Task: estimate the DFT (PBEsol) result for a 2D form of BiSbS3 (on the lattice of BiSbSe3) (remark: doubtful).
Answer: ionization potential (IP) 6.18 eV

Task: estimate the SevenNet-0 (machine-learned potential) result for the potassium scandium copper oxide KScCuO3 in #44 (remark: without LO-TO splitting).
Answer: ω_max(Γ) 598 cm-1

Task: estimate the AM05 result for AlB2 in P6/mmm (-1.5% biaxial strain in the (0001) plane).
Answer: mean density of states in a window of roughly ±0.2 eV centred on EF 0.123 states/eV per atom

Q: What does PBE0@PBE give for a 2D form of lead tin oxide PbSnO2 (remark: doubtful)?
A: The electron affinity is 2.58 eV.

Task: estimate the r2SCAN meta-GGA result for cubic Laves phase MgZn2.
Answer: ΔHf -0.15 eV per atom
In the lab, MgZn2 (MgZn2 type (C14), P63/mmc) shows a formation enthalpy of -32.7 kJ/mol (298 K).

Task: estimate the DFT (PBE) result for the sodium yttrium zirconium oxide NaYZr2O6 in #38.
Answer: ΔHf -3.08 eV per atom

Task: estimate the DFT (PBEsol) result for rock-salt hafnium carbide in #225 (+1% uniaxial strain along [001]).
Answer: atomic volume 12.3 Å^3/atom

Q: What does rev-vdW-DF2 give for Sn2OF2 in #12?
A: The atomic volume is 18.7 Å^3/atom.
As measured, it has a volume of 18.87 Å³/atom (diffraction).

Q: What does DFT (PBE) give for CaHfTa2O8 in P2 (-1.6% uniaxial strain along [001])?
A: The strain energy is 1.989 meV/atom and the axial stress under uniaxial loading (tensile positive) is -2.990 GPa.

Q: What does DFT-LDA give for ordered GaTe0.5Se0.5 in #160?
A: The computed smallest direct gap is 0.238 eV.
As measured, GaTe0.5Se0.5 (alloy, monoclinic, C2/m) has a band gap of 1.8 eV (nanostructure, photoluminescence).

Task: estimate the GW (G0W0@PBE) result for CuAu-type In0.5Ga0.5P.
Answer: computed smallest direct gap 1.627 eV
Measurements on In0.5Ga0.5P (alloy, F-43m) find a band gap of 1.85 eV (direct).

Task: estimate the rVV10 result for HfPtSe4 in P2/m.
Answer: ΔHf -0.73 eV per atom

Task: estimate the DFT (PBE) result for a 2D form of GeSSe (remark: doubtful).
Answer: electron affinity 5.90 eV

Task: estimate the r2SCAN meta-GGA result for the iron cobalt nickel boride FeCo2NiB2 in #8 (+3.6% shear strain between [010] and [100]).
Answer: net spin moment 0.89 μB/atom

Q: What does GLLB-SC give for tin dioxide (SnO2) in #227 (at 1.5 GPa)?
A: The CBM effective mass is 0.33 mₑ.
In the lab, SnO2 (P42/mnm) at ambient pressure shows an electron mass of 0.3 m_e (density-of-states).

Task: estimate the DFT (PBE) result for the magnesium zinc tungsten oxide MgZnW2O8 in #3 (+2% biaxial strain in the (001) plane).
Answer: longest W bond length in the first coordination shell 2.178 angstrom and strain along the (001) plane normal -1.387 %